compound; space group; system; experimental value; functional; remark; formation energy [eV/atom]
alpha-AlH3; -; -; formation enthalpy = -2.75 kcal/mol, or -0.0298 eV/atom (hexagonal, 298 K); PET-OMAD-S+D3(BJ) (machine-learned potential); -; -0.04
Ga2PN; C2/m; -; -; r²SCAN; -; -0.25
AlCdZr2Ni4In2; Amm2; -; -; LDA; -; -0.30
YAl2Ge2; P-3m1; -; -; revPBE; doubtful: it includes the strain energy of another functional's geometry; -0.39
SnPb2GeSi8; Cm; -; -; PBEsol; -; 0.25
Cs4TlIn3I8; P-3m1; -; -; PET-OMAD-S (machine-learned potential); -; -1.08
ZrPtGe2; Pmn21; -; -; PBE; -; -0.57
PtIr; R-3m; -; -; PBE; doubtful: it includes the strain energy of another functional's geometry; 0.11
BiSbTe3; R3m; sheet, 1 layer; -; PBE+D3(BJ); -; -0.08
Pt2GeSi; P21/m; -; -; SevenNet-0 (machine-learned potential); -; -0.60
MoSeTe; P63mc; -; -; PET-OMat-S (machine-learned potential); doubtful: it includes the strain energy of another functional's geometry; -0.45
NaZn2Ga2; I4/mmm; -; -; PBEsol; doubtful: it includes the strain energy of another functional's geometry; 0.01
Ru3Co; C2/m; -; -; PBEsol; -; 0.07
ordered Ta0.5Nb0.5C; R-3m; -; -; PBE; doubtful: it includes the strain energy of another functional's geometry; -0.66
Li6AgZn; R-3m; -; -; r²SCAN; doubtful: it includes the strain energy of another functional's geometry; -0.09
ordered Ta0.5Nb0.5As0.5P0.5; Imm2; -; -; r2SCAN+rVV10; doubtful: it includes the strain energy of another functional's geometry; -0.90
As2S3; -; sheet; -; r²SCAN; doubtful: it includes the strain energy of another functional's geometry; -0.15
Pt3NiSi4; P21/m; -; -; r²SCAN; -; -0.63
GeBiSbTe4; R3m; 2D form, number of layers: 1; -; LDA; -; -0.08
MnBi2Te4; R-3m; 2D form, number of layers: 1; -; SevenNet-l3i5 (machine-learned potential); doubtful: it includes the strain energy of another functional's geometry; -0.19
rock-salt SnSb; Fm-3m; -; -; PET-OMat-S (machine-learned potential); -; 0.00
AuCoNi2Sn4; P2/m; -; -; PET-OMat-S (machine-learned potential); -; -0.18
ScNbO4; C2/c; -; -; PBE; -; -3.04
Si7C; R3; -; -; PBEsol; doubtful: it includes the strain energy of another functional's geometry; 0.23
Hf3Zr3Si2O16; F222; -; -; PBEsol; -; -3.41
RuIr; R-3m; -; -; PBE; doubtful: it includes the strain energy of another functional's geometry; 0.01
ordered TiSi0.5Ge0.5; Cmmm; -; -; vdW-DF-C09; doubtful: it includes the strain energy of another functional's geometry; -0.56
PdPTe; Cm; -; -; PBE; doubtful: it includes the strain energy of another functional's geometry; -0.09
MoSi2-type HfPd2; -; -; -; PET-OMat-S (machine-learned potential); -; -0.83
ordered Ta0.5Nb0.5Se0.75S0.25Te; -; 2D form; -; PBE+rVV10L; doubtful: it includes the strain energy of another functional's geometry; -0.58
Ti2WVO8; Cm; -; -; PBEsol; -; -2.62
rutile NiF2; -; -; formation enthalpy = -2.25 eV/atom (298 K, thermochemical tables); PBEsol; doubtful; -1.41